Computed values

At the GW (G₀W₀@PBE) level, rock-salt NaCl (Fm-3m) shows a calculated minimum vertical band gap of 8.184 eV. As measured, it has a band gap of 8.5 eV.
At the HSE06@PBE level, Ba4P2FCl (C2/m, monoclinic) shows a calculated minimum vertical band gap of 1.810 eV.
According to optB86b-vdW, Ge2SiN4 (P21/m, monoclinic) has a calculated minimum vertical band gap of 2.845 eV.
At the AM05 level, SiGe7 (Pmm2) shows a calculated minimum vertical band gap of 0.253 eV.
At the GLLB-SC level, ordered Cd0.5Zn0.5S0.75Se0.25 (P3m1, trigonal) (-1.5% biaxial strain in the (0001) plane) shows a calculated minimum vertical band gap of 1.740 eV.
According to HSE06+D3(BJ), AgO4I (I-42m, tetragonal) (+2% biaxial strain in the (001) plane) has a calculated minimum vertical band gap of 2.303 eV.
According to GW (G₀W₀@PBE), zincblende AgI (-1.5% biaxial strain in the (001) plane) has a calculated minimum vertical band gap of 2.304 eV. Experimentally, unstrained AgI (zincblende, F-43m) has a band gap of 2.8 eV.
At the HSE06@PBE level, Au3PS3 (R3c, rhombohedral) shows a calculated minimum vertical band gap of 2.648 eV.
At the HSEsol level, tetragonal MoSrO4 (+3% shear strain between [001] and [110]) shows a calculated minimum vertical band gap of 5.139 eV.
At the DFT-LDA level, AlGaBN3 (Cmcm, orthorhombic) shows a calculated minimum vertical band gap of 2.380 eV.
According to DFT (PBE), SiGe (Pm) (-0.8% uniaxial strain along [010]) has a calculated minimum vertical band gap of 0.294 eV.
According to HSE06@PBE, ordered Zn0.5Hg0.5S0.5Se0.5 (R3m, rhombohedral) (+2% uniaxial strain along [11-20], other dimensions held) has a calculated minimum vertical band gap of 1.137 eV.